Simulation summary

- GaBN2 (space group P-6m2): rev-vdW-DF2 theoretical min. direct gap 1.778 eV
- chalcopyrite silver aluminum selenide (space group No. 122), +1% biaxial strain in the (001) plane: HSE06 theoretical min. direct gap 2.311 eV, strain energy 0.808 meV atom⁻¹, average in-plane normal stress (+ tensile, − compressive) 0.532 GPa [experimental value: unstrained AgAlSe2 (I-42d): band gap 2.55 eV]
- C2H7N3O2 (space group No. 2), -2.4% biaxial strain in the (010) plane: r2SCAN theoretical min. direct gap 4.080 eV
- Cd2ZnO2Cl2 (space group No. 12): HSE06 theoretical min. direct gap 3.152 eV
- MgZn3STe3 (space group No. 38), +2% uniaxial strain along [100]: AM05 theoretical min. direct gap 0.496 eV
- CdSnSi2O6 (space group No. 148): HSE06 theoretical min. direct gap 2.458 eV, hole effective mass (harmonic mean over directions) 0.733 m0
- In2Al2BP5 (space group Cm), +1.2% biaxial strain in the (010) plane: HSE06 theoretical min. direct gap 1.577 eV, strain energy 3.575 meV atom⁻¹, average in-plane normal stress (+ tensile, − compressive) 2.340 GPa
- Hg5Se4Te (space group R3m), +3% biaxial strain in the (0001) plane: SOGGA11 (remark: doubtful: the gap is so narrow that the bands may be crossed or inverted) theoretical min. direct gap 0.044 eV
- Ga4AlInN6 (space group No. 65), +0.8% uniaxial strain along [001]: HISS theoretical min. direct gap 3.547 eV, strain energy 0.503 meV atom⁻¹, σ (uniaxial, tension positive) 2.043 GPa
- Bi4Se7S (space group Cm), -2.4% uniaxial strain along [010]: r²SCAN+D3(BJ) theoretical min. direct gap 0.992 eV
- La4Ti3O12 (space group R-3), +1.6% biaxial strain in the (0001) plane, other dimensions held: mBJ theoretical min. direct gap 3.690 eV [experimental value: La4Ti3O12 (R-3): optical gap 3.9 eV (at an unstated temperature, from a diffuse-reflectance Tauc plot, on a powder)]
- AlSH (space group No. 1), on the lattice of GaSH: rev-vdW-DF2 theoretical min. direct gap 2.731 eV
- ScInPbCl6 (space group P312), +1.5% uniaxial strain along [0001]: WC theoretical min. direct gap 3.238 eV
- CsNaTa2O6 (space group No. 38): vdW-DF-C09 theoretical min. direct gap 2.442 eV
- tellurium trioxide (space group No. 40): MN12-SX theoretical min. direct gap 3.074 eV
- RuAsS (space group No. 4), on the lattice of RuAsSe: TM theoretical min. direct gap 1.141 eV
- Si2H6Cl5SeTa (space group No. 36): PBEsol0+SOC theoretical min. direct gap 4.250 eV
- YbSe (space group Pm-3m): HSE06 theoretical min. direct gap 0.723 eV
- CaSrTi2O6 (space group No. 121), at 4 GPa: HSE06 theoretical min. direct gap 3.742 eV
- KAgHgS2 (space group No. 12), +3% biaxial strain in the (010) plane, other dimensions held: HSE06 theoretical min. direct gap 1.175 eV, strain energy 4.897 meV atom⁻¹, average in-plane normal stress (+ tensile, − compressive) 0.959 GPa
- magnesium indium sulfide (space group No. 186), -1% uniaxial strain along [1-100]: HSE06@PBE theoretical min. direct gap 1.567 eV
- TeSe3O (space group No. 1), +1.5% biaxial strain in the (001) plane: PBEsol theoretical min. direct gap 1.190 eV
- Cs2SrSnGeSe4 (space group Cm): evGW0@r²SCAN theoretical min. direct gap 1.976 eV
- C4H10N4O2 (space group No. 2), at 4 GPa: HSE06+D3 theoretical min. direct gap 6.463 eV